Q: What does PBE give for the neutral oxygen self-interstitial in rutile MoO2 in P4_2/mnm (24-atom cell)?
A: The largest shift of a host atom is 0.478 Å.

Task: estimate the MACE-MPA-0 (machine-learned potential) result for NaKH2 in P4/mmm.
Answer: bulk modulus 20 GPa

Q: What does r²SCAN+D3(BJ) give for a two-dimensional crystal of Sn2SeSTe2?
A: The density of states within about 0.4 eV of the Fermi level is 0.195 states/eV per atom.

Task: estimate the r2SCAN result for MoO3 in P6/mmm.
Answer: bulk modulus 177 GPa

Q: What does PBEsol give for K2CdZnBi2 in P-6m2?
A: The formation energy is -0.2 eV per atom.

Task: estimate the PBEsol result for lead at the tantalum position (3-fold site) in TaNbC2 in P-6 (16.7% Pb).
Answer: lattice constant a 5.352 Å, lattice constant c 5.928 Å, mean distance from the doped site to its 3 nearest neighbours 2.638 Å and change in volume per atom 3.034 %

Task: estimate the rev-vdW-DF2 result for 1T-CrTe2.
Answer: magnetic moment 0.8 μB per atom
Experimentally, it has a saturation moment per atom of 0.5667 μB.

Task: estimate the LDA result for tin at the antimony position in half-Heusler ZrCoSb in F-43m (1 in 8) (remark: doubtful).
Answer: net spin moment of the cell 0.000 μB and largest spin moment on one atom 0.000 μB